Computed values

## Rb3As in Fm-3m
PBEsol results
average volume per atom: 37.0 Å³ per atom

## Hg₂MgZn₃S₆ in Cm
r2SCAN results
average volume per atom: 22.1 Å³ per atom

## ordered Zr₀.₅Ti₀.₅Si in Amm2
MS-PBEl results
average volume per atom: 16.4 Å³ per atom

## TiNbTa₄ in F4̄3m
r2SCAN results
average volume per atom: 18.7 Å³ per atom

## SnS2 in R-3m, +1.5% uniaxial strain along [1-100]
optB88-vdW results
average volume per atom: 23.6 Å³ per atom

## Y₄Te₃S₄ in C2/m
LDA results
average volume per atom: 25.8 Å³ per atom

## Rh₃Ag in Cmmm
LDA results
average volume per atom: 13.9 Å³ per atom

## MgCdCu2 in Fm-3m
TPSS results
average volume per atom: 15.4 Å³ per atom

## CuInSn in R-3m
HSE03 results
average volume per atom: 21.9 Å³ per atom

## Al₄N₃P in P3m1, 12 GPa
MACE-MPA-0 (machine-learned potential) results
average volume per atom: 11.9 Å³ per atom

## Ba₂CaAl in P4/mmm
PBEsol results
average volume per atom: 41.0 Å³ per atom

## Li₄Ba₂Ca₂SbAs₃ in Cm
MACE-MPA-0 (machine-learned potential) results
average volume per atom: 24.7 Å³ per atom

## MgSbSe₂Br in C2/m
PBEsol results
average volume per atom: 25.4 Å³ per atom

## V₃Zn in Pm3̄n
r2SCAN results
average volume per atom: 13.3 Å³ per atom

## MgAu2GeO4 in I-4
PBEsol results
average volume per atom: 13.8 Å³ per atom

## BaSr₂CaPt in P4/mmm
PBEsol results
average volume per atom: 40.8 Å³ per atom

## Ta2Co in I4/mcm
PET-OMAD-S (machine-learned potential) results
average volume per atom: 15.1 Å³ per atom
measured: volume = 15.49 Å³/atom (diffraction)

## SrPdIn in C2/m
PET-OMat-S (machine-learned potential) results
average volume per atom: 26.6 Å³ per atom

## polar orthorhombic zirconia, (010) biaxial strain, ε = +1%
r2SCAN results
average volume per atom: 11.5 Å³ per atom
measured: unstrained ZrO2 (Pca21): volume = 11.28 Å³/atom (diffraction)

## thallium hexafluoroarsenate (TlAsF₆) in R3̄
r2SCAN results
remark: doubtful: two programs disagree under PBEsol
average volume per atom: 15.2 Å³ per atom

## CAS2 (CaAl₂Si₂O₈) in P3̄
r2SCAN results
average volume per atom: 12.8 Å³ per atom
measured: CaAl2Si2O8 (P-1): volume = 12.86 Å³/atom (diffraction)

## TiGaSi in Cmcm, 6 GPa
PET-OMat-S (machine-learned potential) results
average volume per atom: 14.5 Å³ per atom

## Pt₆Al₂B in Fm3̄m
PBEsol results
average volume per atom: 14.2 Å³ per atom

## ZnSbSe₂S in P1̄
HSE06+D3(BJ) results
average volume per atom: 23.0 Å³ per atom

## yttrium trialuminide (YAl₃) in R3̄m
LDA results
average volume per atom: 18.3 Å³ per atom

## Ti₂Au₂NiCuZn₂ in P4̄m2
vdW-DF3-opt1 results
average volume per atom: 14.4 Å³ per atom

## NaGaSTe in P3̄m1
rVV10 results
average volume per atom: 27.5 Å³ per atom

## Nb₂Ru in I4/mmm
HSEsol results
average volume per atom: 16.0 Å³ per atom

## LaPdBi₂ in P4/nmm
rev-vdW-DF2 results
average volume per atom: 27.1 Å³ per atom

## Sn₂Pb₂S₃Se in Pmmm
PET-OMat-S (machine-learned potential) results
average volume per atom: 26.8 Å³ per atom

## SrCaLi in P4/nmm
r²SCAN+D3(BJ) results
average volume per atom: 40.5 Å³ per atom

## Ca₂ThTe₃S in Amm2
r2SCAN results
average volume per atom: 34.9 Å³ per atom